formula  symmetry  system  experimental value  method  calculated band gap E_g [eV]
Sn2KAsBr2(11-20)  P-6m2  thickness t = 4.2 Å  -  PBE  1.20
rock-salt MgSe(001)  Fm-3m  thickness t = 13.6 Å  bulk MgSe (zincblende, F-43m): band gap 4.0 eV  PBEsol  1.79
zircon-type HfSiO4(110)  -  thickness t = 11.7 Å  bulk HfSiO4 (amorphous): band gap 6.0 eV  HSE06@PBE  6.27
Sc3GaO6  R3  -  -  LDA  4.06
MgSiN2  P3m1  (11-20) surface, 6.2 Å film  bulk MgSiN2 (wurtzite-type superstructure, orthorhombic, Pna21): band gap 5.6 eV (powder, X-ray absorption and emission spectroscopy)  PBE0@PBE  3.86
NbTaC2(11-20)  P-6m2  thickness t = 4.7 Å  -  PW91  0.00
La2Si3N4O3  P-421m  -  -  PBEsol  2.85
AgO(101)  P42/mmc  thickness t = 11.1 Å  bulk AgO (P21/c): band gap 1.1 eV (upper end of a quoted experimental range)  PBEsol  0.00
brookite TiO2  Pbca  (010) surface, 13.9 Å film  bulk TiO2 (brookite, Pbca): band gap 3.2 eV  HSE06  3.71
SnSi3Ge4  P-43m  -  -  HSE06  0.80
ZnHgS2  P3m1  -  -  HSE06@PBE  1.45
wurtzite InN  -  -  band gap 0.7 eV (approximate)  HSE06  0.73